According to CAM-B3LYP, α-V2O5 [Pmmn] (on the r2SCAN+rVV10 structure) has a calculated VBM–CBM gap of 6.37 eV. When it is measured, the band gap is 2.4 eV.

At the r2SCANh level, delta′-LiAl3 [Pm-3m] shows a cell volume per atom of 16.0 Å³/atom.

At the mTASK level, Tl2TeI6 [P21/c] (on the r2SCAN+rVV10 structure) shows a calculated VBM–CBM gap of 2.27 eV. Experiment gives it an optical gap of 1.47 eV (optical).

At the r2SCAN+D3 level, BiTeI [P3m1] (remark: without LO-TO splitting) shows a highest-frequency Γ mode without LO–TO splitting of 153 cm^-1. Experimentally, it has a highest zone-centre phonon of 150 cm⁻¹ (trigonal layered ambient-pressure phase, single crystal, polarised Raman spectroscopy).

At the PBE+U level, EuMnO<sub>3</sub> [Pnma] shows a shear modulus (isotropic average) of 57.1 GPa, an isotropic Young's modulus of 151 GPa, a Poisson's ratio (polycrystalline average) of 0.324, an elastic stiffness c11 of 172 GPa, an elastic stiffness c12 of 117 GPa and an elastic stiffness c13 of 100 GPa.

According to DFT-r2SCAN, A15 V<sub>3</sub>Ge [Pm-3n] has a spin magnetic moment of V of 0.12 Bohr magnetons.

According to LC-ωPBE, NaGe3P3 [Pmc21] (on the r2SCAN structure) has a calculated VBM–CBM gap of 6.14 eV. In experiments on it, the optical gap is 2.06 eV (at an unstated temperature, by diffuse reflectance).

According to MS2, β-CdTeO<sub>3</sub> has a unit-cell parameter a of 7.436 Å, a length of lattice vector b of 14.518 Å and a unit-cell parameter c of 11.044 Å. When it is measured, a = 7.458, b = 14.522, c = 11.046 Å (293 K, diffraction, on the paper's own axes).